DFT results

Crystal, Symmetry, Case, Functional, Remark, Result, observed
tetragonal platinum(II) sulfide, P42/mmc, 8 GPa, PW91, -, mean atomic volume 18.1 A^3/atom, PtS (P42/mmc) at ambient pressure: volume = 18.36 Å³/atom (diffraction)
Zr2TaC3, I4/mmm, -, PET-OMAD-S (machine-learned potential), -, incompressibility 235 GPa, -
LiLa3, Pm-3m, -, AM05, doubtful: the cell and its end members may not have kept one structure, ΔE_mix vs. Fm-3m La and Fm-3m Li 149.1 meV atom⁻¹, -
ZrGeSb, P4/nmm, -, rev-vdW-DF2, -, D(E) averaged from about 0.2 eV below to about 0.2 eV above EF 0.354 states/eV per atom, -
rutile tin dioxide, -, under biaxial strain of -2% in the (001) plane, PBEsol+D3, -, "calculated direct gap Eg,dir 0.578 eV", unstrained SnO2 (P42/mnm): band gap = 3.5 eV (approximate)
rhombohedral yttrium oxyfluoride, -, -, DFT (PBEsol), -, "lowest optical phonon frequency at Γ (imaginary shown as negative) 135.5 cm^-1; lattice thermal conductivity at 300 K, averaged over x, y and z 6.715 W m⁻¹ K⁻¹; basal-plane (⊥ c) lattice thermal conductivity at T = 300 K 7.569 W m⁻¹ K⁻¹; lattice thermal conductivity in the c direction at 300 K 5.007 W m⁻¹ K⁻¹; κl,avg (300 K, no isotope scattering) 6.716 W m⁻¹ K⁻¹", -
zinc-blende ZnS, F-43m, -, DFT (PBEsol), -, mean atomic volume 19.2 A^3/atom, volume = 19.09 Å³/atom (diffraction)
trigonal BeZn2S3, P3m1, under biaxial strain of +2% in the (10-10) plane, PET-OMat-S+D3(BJ) (machine-learned potential), -, "lattice thermal conductivity at 300 K, averaged over x, y and z 17.83 W m⁻¹ K⁻¹; basal-plane (⊥ c) lattice thermal conductivity at T = 300 K 19.04 W m⁻¹ K⁻¹; lattice thermal conductivity in the c direction at 300 K 15.42 W m⁻¹ K⁻¹; κl,avg (300 K, no isotope scattering) 18.88 W m⁻¹ K⁻¹", -